[r²SCAN] orthorhombic La₆BO₆N₃ [No. 63]: formation energy from the elements = -2.91 eV atom⁻¹
[r²SCAN] Cs4TeO5 [I4], (112) surface: γ_surf = 0.29 J/m2
[r2SCAN+DMFT at 600 K with no U on the anions and a fixed double counting, paramagnetic, at long wavelengths] triclinic Li₃V₂(HPO₄)₂(PO₄)₂ [No. 1], double counting: fixed, bands: r2scan, kelvin: 600, wavelength: 633: long-wavelength index of refraction from dynamical mean-field theory = 1.957
[Meep, on r2SCAN+D4] rhombohedral Bi₄TeS₂ [No. 166]: ER of the wire-grid polarizer (WGP) at 248 nm = 19.6 dB, transmittance of the wire-grid polariser at a wavelength of 248 nm = 48 %
[r²SCAN] rhombohedral Ba₂PtZn [No. 160]: density = 5.88 g/cm3, cohesive energy (E_coh) = 3.42 eV atom⁻¹
[Boltzmann equation in r2SCAN+U, with Li's mass set to 1] orthorhombic LiNiSnO₄ [No. 74], temperature: 300, grain: 20, mass of: Li, mass: 1.0 (remark: without scattering by spins): b-axis lattice thermal conductivity κl at room temperature from Boltzmann transport theory in r2SCAN+U, with one element assigned a different mass = 14.80 W/m-K, κL along c at room temperature (r2SCAN+U BTE, modified mass for one element) = 12.27 W/m-K, average lattice thermal conductivity for a grain size of 20 nm at room temperature (BTE, r2SCAN+U, atomic mass of one element changed) = 4.82 W/m-K
[HSE] MnTi2S6 [C2/m]: calculated direct band gap = 0.88 eV
[r2SCAN+rVV10] Tl3IrCl6 [P21/c]: density = 6.18 g/cm3, decomposition energy (negative if stable) = 33 meV/atom, cohesive energy (E_coh) = 3.29 eV atom⁻¹
[r2SCAN+rVV10] 2H-MoSe2 [P63/mmc], temperature: 300: c-axis phonon thermal conductivity κph at room temperature (Boltzmann transport equation, r²SCAN meta-GGA) = 3.12 W/m-K [experimental value: thermal conductivity 2.5 W/(m K) (along c, 295 K, time-domain thermoreflectance)]
[r2SCAN+rVV10] Ba4Ag4Si2Te9 [Pbam]: compression modulus = 39 GPa
[G0W0 with spin-orbit coupling] cubic BaSrZrSnO₆ [No. 216]: calculated band-gap energy = 6.52 eV
[r²SCAN] hexagonal Nb₂Co₃Ga [No. 194]: net spin moment = 1.07 μB/atom